Calculated properties

Bi2Sr2O5 [Pnma], geometry: r2SCAN by G0W0 from r2SCAN, plus r2SCAN's shift by spin-orbit coupling -> computed band gap 3.93 eV
trigonal Mg3Sb2 by HSE06 hybrid DFT -> computed band gap 0.59 eV; vs experimental value: band gap 0.8 eV
GaSm4SbS9 [Aea2] by r2SCAN0 (remark: 4f levels left out) -> computed band gap 4.02 eV; vs experimental value: band gap 2.23 eV (orthorhombic)
ZnLi2Ge [F-43m] by MS2 -> computed band gap 0.00 eV
Rb3Ti3O20P5 [Pca21], geometry: r2SCAN by HSE06 with spin-orbit coupling -> computed band gap 4.34 eV; vs experimental value: band gap 3.54 eV (orthorhombic, UV-Vis diffuse reflectance)
rhombohedral Sb2Te3 [R-3m], at the r2SCAN+rVV10 geometry by r2SCAN0 -> computed band gap 0.97 eV; vs experimental value: band gap 0.3 eV (tetradymite, 298 K)
zinc-blende InSb by HSEsol -> computed band gap 0.41 eV; vs experimental value: band gap 0.23 eV (zinc blende, literature experimental data extrapolated to 0 K)
In2SrO4 [Pnma], geometry: r2SCAN by CAM-B3LYP -> computed band gap 6.49 eV; vs experimental value: band gap 3.6 eV (tunnel structure)
NaH3Se2O6 [P21/c] by HSE06+D3 -> computed band gap 5.91 eV; vs experimental value: optical gap 4.95 eV (α, single crystal, 293 K, optical absorption edge)
triclinic MoZnO4 by B3LYP -> computed band gap 5.55 eV; vs experimental value: optical gap 3.96 eV (roughly, as the cut-off of a 2 mm thickness, at an unstated temperature, by optical transmission, on a single crystal)
Sr2YbNbO6 [P21/c] by r2SCAN, corrected for spin-orbit coupling -> computed band gap 0.79 eV
perovskite CaCsCl3 by optB86b-vdW -> computed band gap 5.48 eV
V3BiPb3O12 [Cc], geometry: r2SCAN by HSE06 with spin-orbit coupling -> computed band gap 3.38 eV
trigonal Se [P3221] by PBE0 -> computed band gap 3.10 eV; vs experimental value: band gap 1.77 eV (hexagonal)
HgIn2S4 [Fd-3m], on the r2SCAN structure by HSE06 hybrid DFT -> computed band gap 1.42 eV; vs experimental value: band gap 2.0 eV (spinel)
NiPS3 [C2/m] by r2SCANh -> computed band gap 2.75 eV; vs experimental value: band gap 1.6 eV
Pb2KCl5 [P21/c], at the r2SCAN+rVV10 geometry by DD-RSH-CAM with spin-orbit coupling (remark: it relaxed far from the starting structure) -> computed band gap 5.02 eV; vs experimental value: band gap 4.79 eV (monoclinic)
Be3Al2Si6O18 [P6/mcc] by B3LYP -> computed band gap 7.50 eV; vs experimental value: band gap 8.9 eV (single crystal, 300 K, estimate from VUV reflection and luminescence excitation spectra)
thenardite (Na2SO4) [Fddd] by HSE06+D3 -> computed band gap 7.29 eV
Cr2MgO4 [Fd-3m] by B3LYP -> computed band gap 4.86 eV; vs experimental value: Cr2MgO4 (Fd-3m): optical gap 1.95 eV (nanostructure, diffuse reflectance)
Tl2TeI6 [P21/c], at the r2SCAN+rVV10 geometry by B3LYP (remark: it relaxed far from the starting structure) -> computed band gap 2.45 eV; vs experimental value: optical gap 1.47 eV (optical)
Sr-åkermanite (Sr2MgSi2O7) [P-421m], on the r2SCAN structure by B3LYP -> computed band gap 6.70 eV; vs experimental value: optical gap 7.29 eV (powder, 10 K, host exciton peak in synchrotron VUV excitation spectrum)
EuKSiS4 [P21] by B3LYP -> computed band gap 1.26 eV; vs experimental value: band gap 1.72 eV
zinc-blende BeTe by BLYP -> computed band gap 2.38 eV; vs experimental value: band gap 2.8 eV (zinc blende, 300 K, indirect, optical reflection)
Zn2CaP2 [P-3m1], geometry: r2SCAN by PBE0 -> computed band gap 2.17 eV
Sn2ZnSr2OS6 [P-421m], geometry: r2SCAN by G0W0 from PBE -> computed band gap 3.50 eV; vs experimental value: band gap 3.52 eV
Na2SiO3 [Cmc21] by PBE+D3 -> computed band gap 4.05 eV
trigonal Te [P3121], on the r2SCAN+rVV10 structure by PBE0 -> computed band gap 1.17 eV; vs experimental value: band gap 0.33 eV
TlAsSe2 [P21/c] by r2SCAN meta-GGA -> computed band gap 1.31 eV
Zn2CaN2 [P-3m1], geometry: r2SCAN by PBEsol with ACBN0's U's -> computed band gap 2.07 eV; vs experimental value: band gap 1.9 eV (crystalline Zn2CaN2, powder, 300 K, optical absorption)
Sn2ZnK2Se6 [P4/ncc] by r2SCANh -> computed band gap 2.58 eV; vs experimental value: Sn2ZnK2Se6 (tetragonal): band gap 1.71 eV
paraelectric SbSI, at the r2SCAN+rVV10 geometry by GLLB-SC -> computed band gap 2.78 eV; vs experimental value: optical gap 1.95 eV (paraelectric, 300 K, optical absorption edge)